Simulation summary

At the PBEsol level, HgSn₃SeTe₃ (Amm2) shows a formation energy from the elements of -0.25 eV atom⁻¹.
At the PBEsol level, ZnMg₂Au₃ (P3̄m1) shows a formation energy from the elements of -0.48 eV atom⁻¹.
At the PBEsol level, Ru₃Al₂Zr (P3̄m1) shows a formation energy from the elements of -0.65 eV atom⁻¹.
At the r2SCAN+rVV10 level, Cu2CdSnTe2S2 (Fmm2) shows a formation energy from the elements of -0.37 eV atom⁻¹.
According to LDA, Ga₃AsPN (P2₁) has a formation energy from the elements of -0.45 eV atom⁻¹.
According to PBE, WGeSn (C2/m) (remark: doubtful: it includes the strain energy of another functional's geometry) has a formation energy from the elements of 0.42 eV atom⁻¹.
At the PBE level, LaSi₂TaO₈ (I4̄m2) shows a formation energy from the elements of -2.85 eV atom⁻¹.
According to PBE, Y₄AsO₄Cl (P2/m) has a formation energy from the elements of -3.00 eV atom⁻¹.
According to PBE, Ga₃Fe (P4₂/mnm) has a formation energy from the elements of -0.24 eV atom⁻¹. Measurements on it find a formation enthalpy of -99.2 kJ/mol (powder, 298 K, direct synthesis calorimetry).
According to PBEsol, In6AlGaP8 (Pm) has a formation energy from the elements of -0.25 eV atom⁻¹.
According to PBE, Sn₂ZnMgO₆ (R3) has a formation energy from the elements of -1.80 eV atom⁻¹.
At the PBE level, V₂TaNbO₈ (Pm) shows a formation energy from the elements of -2.56 eV atom⁻¹.